First-principles data

Li4(I2)(TeO3)2 (P21/c)
functional: r2SCAN+rVV10 with independent particles and HSE06's gap
ion-clamped dielectric constant within the independent-particle approximation (IPA): 4.66
difference in optical absorption threshold between polarizations: 0.28 eV
photovoltaic efficiency limit for an absorber thickness of 500 nm: 27.2 %
absorption coefficient at 589 nm: 2.43 per μm

B$_{2}$Lu$_{2}$Na$_{2}$O$_{10}$Te (P2$_{1}$/c, No. 14)
functional: r2SCAN with independent particles and HSE06's gap
ion-clamped dielectric constant within the independent-particle approximation (IPA): 3.15
constringence: 51.7
difference in optical absorption threshold between polarizations: 0.16 eV
absorption coefficient at 589 nm: 0.00 per μm

silver zinc diphosphate (Ag$_{2}$ZnP$_{2}$O$_{7}$) (P4$_{2}$/mnm, No. 136)
functional: r2SCAN with independent particles and HSE06's gap
ion-clamped dielectric constant within the independent-particle approximation (IPA): 2.92
constringence: 57.7
absorption coefficient at 589 nm: 0.00 per μm

Br$_{4}$CaGeLa$_{2}$ (P-3m1, No. 164), gap: G0W0, wavelength: 1064, thickness: 500
functional: r2SCAN+rVV10 with independent particles and G0W0's gap
ion-clamped dielectric constant within the independent-particle approximation (IPA): 7.95

AsSe$_{2}$Tl (Cm, No. 8), gap: HSE06, wavelength: 589, thickness: 500
functional: r2SCAN with independent particles and HSE06's gap
ion-clamped dielectric constant within the independent-particle approximation (IPA): 17.07

SiS4 (I41/amd), gap: HSE06, wavelength: 589, thickness: 500
functional: r2SCAN+rVV10 with independent particles and HSE06's gap
ion-clamped dielectric constant within the independent-particle approximation (IPA): 4.56

Si2P4O3F2 (C2)
functional: r2SCAN+rVV10 with independent particles and HSE06's gap
ion-clamped dielectric constant within the independent-particle approximation (IPA): 4.98
difference in optical absorption threshold between polarizations: 1.77 eV
photovoltaic efficiency limit for an absorber thickness of 500 nm: 29.3 %
absorption coefficient at 589 nm: 7.94 per μm

As$_{2}$CaGa$_{2}$ (R-3m, No. 166)
functional: an independent-particle absorption spectrum (r2SCAN, shifted to HSE06's gap)
ion-clamped dielectric constant within the independent-particle approximation (IPA): 12.00
static birefringence Δn (IPA): 0.231
long-wavelength refractive index (IPA): 3.46
difference in optical absorption threshold between polarizations: 0.91 eV
computed energy of the absorption threshold above the fundamental gap: 0.48 eV

delafossite copper(I) gallium oxide
functional: an independent-particle absorption spectrum (r2SCAN+rVV10, shifted to HSE06's gap)
ion-clamped dielectric constant within the independent-particle approximation (IPA): 4.59
difference in optical absorption threshold between polarizations: 0.05 eV
computed energy of the absorption threshold above the fundamental gap: 1.93 eV

Rb4ZnO3 (P-1)
functional: r2SCAN+rVV10 with independent particles and HSE06's gap
ion-clamped dielectric constant within the independent-particle approximation (IPA): 3.08
constringence: 17.4
difference in optical absorption threshold between polarizations: 0.73 eV
photovoltaic efficiency limit for an absorber thickness of 500 nm: 3.4 %
absorption coefficient at 589 nm: 0.00 per μm

Hg3Ge3Si5O17 (P1)
functional: r2SCAN with independent particles and HSE06's gap
ion-clamped dielectric constant within the independent-particle approximation (IPA): 3.07
difference in optical absorption threshold between polarizations: 1.62 eV
photovoltaic efficiency limit for an absorber thickness of 500 nm: 2.7 %
absorption coefficient at 589 nm: 0.00 per μm

Ba2MgMoN4 (P3121)
functional: r2SCAN with independent particles and HSE06's gap
ion-clamped dielectric constant within the independent-particle approximation (IPA): 5.45
constringence: 14.4
difference in optical absorption threshold between polarizations: 0.12 eV
absorption coefficient at 589 nm: 0.00 per μm

Zn2NBr (Pna21)
functional: r2SCAN with independent particles and HSE06's gap
ion-clamped dielectric constant within the independent-particle approximation (IPA): 4.55
constringence: 21.8
difference in optical absorption threshold between polarizations: 0.69 eV
absorption coefficient at 589 nm: 0.00 per μm

RbS$_{2}$Sb (C2/c, No. 15), gap: own, wavelength: 589, thickness: 500
functional: r2SCAN with independent particles and r2SCAN's gap
ion-clamped dielectric constant within the independent-particle approximation (IPA): 5.51

K$_{4}$P$_{2}$Zn (R-3m, No. 166)
functional: an independent-particle absorption spectrum (r2SCAN+rVV10, shifted to HSE06's gap)
ion-clamped dielectric constant within the independent-particle approximation (IPA): 4.82
difference in optical absorption threshold between polarizations: 0.17 eV
computed energy of the absorption threshold above the fundamental gap: 0.79 eV

ClI$_{3}$ (Pmmn, No. 59)
functional: r2SCAN+rVV10 with independent particles and HSE06's gap
ion-clamped dielectric constant within the independent-particle approximation (IPA): 6.80
difference in optical absorption threshold between polarizations: 0.29 eV
photovoltaic efficiency limit for an absorber thickness of 500 nm: 13.7 %
absorption coefficient at 589 nm: 0.00 per μm

CaNa$_{5}$SbSn (R3m, No. 160)
functional: r2SCAN+rVV10 with independent particles and r2SCAN+rVV10's gap
ion-clamped dielectric constant within the independent-particle approximation (IPA): 11.77
difference in optical absorption threshold between polarizations: 0.17 eV

caesium dibromochloride (CsBr$_{2}$Cl) (R3m, No. 160)
functional: r2SCAN+rVV10 with independent particles and HSE06's gap
ion-clamped dielectric constant within the independent-particle approximation (IPA): 3.97
difference in optical absorption threshold between polarizations: 0.00 eV
absorption coefficient at 589 nm: 0.00 per μm

wolframite-type magnesium molybdate
functional: r2SCAN with independent particles and HSE06's gap
ion-clamped dielectric constant within the independent-particle approximation (IPA): 4.99
constringence: 19.4
difference in optical absorption threshold between polarizations: 0.33 eV
photovoltaic efficiency limit for an absorber thickness of 500 nm: 0.0 %
absorption coefficient at 589 nm: 0.00 per μm

Mg$_{2}$N$_{4}$NaTc (Pmn2$_{1}$, No. 31)
functional: r2SCAN with independent particles and HSE06's gap
ion-clamped dielectric constant within the independent-particle approximation (IPA): 5.55
constringence: 9.3
difference in optical absorption threshold between polarizations: 0.04 eV
photovoltaic efficiency limit for an absorber thickness of 500 nm: 3.5 %
absorption coefficient at 589 nm: 0.00 per μm

HgO$_{4}$Te (P2/c, No. 13)
functional: r2SCAN+rVV10 with independent particles and HSE06's gap
ion-clamped dielectric constant within the independent-particle approximation (IPA): 4.23
difference in optical absorption threshold between polarizations: 0.56 eV
photovoltaic efficiency limit for an absorber thickness of 500 nm: 4.0 %
absorption coefficient at 589 nm: 0.00 per μm

3R-indium(II) selenide
functional: r2SCAN+rVV10 with independent particles and r2SCAN+rVV10's gap
ion-clamped dielectric constant within the independent-particle approximation (IPA): 8.13
difference in optical absorption threshold between polarizations: 1.19 eV
experiment: electronic permittivity = 7.34 (layered, in the basal plane, reflectivity)

Li$_{4}$P$_{2}$Sr (R-3m, No. 166)
functional: r2SCAN+rVV10 with independent particles and r2SCAN+rVV10's gap
ion-clamped dielectric constant within the independent-particle approximation (IPA): 7.14
difference in optical absorption threshold between polarizations: 0.01 eV

KTe$_{2}$Y (R-3m, No. 166)
functional: r2SCAN+rVV10 with independent particles and HSE06's gap
ion-clamped dielectric constant within the independent-particle approximation (IPA): 6.02
difference in optical absorption threshold between polarizations: 0.07 eV
photovoltaic efficiency limit for an absorber thickness of 500 nm: 2.5 %
absorption coefficient at 589 nm: 0.00 per μm